First-principles data

Q: What does PBE give for hexagonal Ba3(BO3)As in P6_3/mmc, No. 194?
A: The volume is 23 Å³ per atom.
Experiment gives it a volume of 22.50 Å³/atom (diffraction).

Task: estimate the PBE result for orthorhombic GdCrS3 in Cmcm, No. 63.
Answer: volume 19 Å³ per atom

Q: What does r2SCANh give for hexagonal SrBe3O4 in P6_322, No. 182?
A: The volume is 10 Å³ per atom.
Measurements on SrBe3O4 (P-62c) find a volume of 10.21 Å³/atom (diffraction).

Q: What does PBE give for orthorhombic VMn2B2C in Cmmm, No. 65?
A: The volume is 9 Å³ per atom.